(101) ThCr2Si2-type Ba122 surface, 11.4-Å-thick slab; PBEsol (remark: doubtful); calculated Eg: 0.00 eV [experimental value: bulk BaFe2As2 (phase not stated): band gap 0 eV (a metal, no gap)]
(100) AlGa2SbAs2 surface (Imm2, orthorhombic), 8.3-Å-thick slab; HSE06; calculated Eg: 1.40 eV
BP, (110) film, about 10 Å thick, with As for the outermost P; HSE06@PBE; calculated Eg: 1.28 eV
SrH2, (001) film, about 14 Å thick, with F for the outermost H; PBE+D3(BJ); calculated Eg: 3.14 eV
(11-20) AlGaNP surface (P3m1, trigonal), 5.2-Å-thick slab; LDA; calculated Eg: 1.45 eV
BiSbSe3 (R3m), sheet, 1 layer; HSEsol; calculated Eg: 1.16 eV
VMo2WS3O5 (Cm, monoclinic); PBE+D3(BJ); calculated Eg: 0.00 eV
(001) β-AlGaO3 surface, 11.1-Å-thick slab; PBEsol; calculated Eg: 1.88 eV [experimental value: AlGaO3 (alloy, R-3c): band gap 6.45 eV (film, XPS energy-loss onset)]
(11-20) ordered PbS0.5Se0.25Te0.25 surface (R3m, rhombohedral), 6.6-Å-thick slab; r²SCAN0; calculated Eg: 1.87 eV
ZnCuAsBr (R3m, rhombohedral), ultrathin sheet, 4-layer; r²SCAN; calculated Eg: 0.00 eV
aluminum antimonide (AlSb) (Cmcm, orthorhombic), (110) surface, 12.5-Å-thick slab; LDA; calculated Eg: 0.00 eV [experimental value: bulk AlSb (cubic, F-43m): band gap 1.62 eV (298 K)]
SnSi2O6 (C2, monoclinic); HSE06@PBE; calculated Eg: 5.35 eV
indium monotelluride (InTe) (P63/mmc, hexagonal), ultrathin sheet, 3-layer; PBE+D3(BJ); calculated Eg: 0.67 eV [experimental value: InTe (P63/mmc): band gap 1.8 eV (film, 2 layers, scanning tunnelling spectroscopy)]
(001) PbCl2-type thorium disulfide surface, 17.1-Å-thick slab; HSE03; calculated Eg: 1.94 eV
InGaZnO4 (R3m), (11-20) surface, 8.3 Å film; HSE06; calculated Eg: 3.00 eV [experimental value: bulk InGaZnO4 (R-3m): band gap 3.5 eV (single crystal)]
(100) tetragonal yttrium oxyfluoride surface (P4/nmm, tetragonal), 7.6-Å-thick slab; HSE06@PBE; calculated Eg: 5.46 eV [experimental value: bulk YOF (R-3m): band gap 7.2 eV (powder)]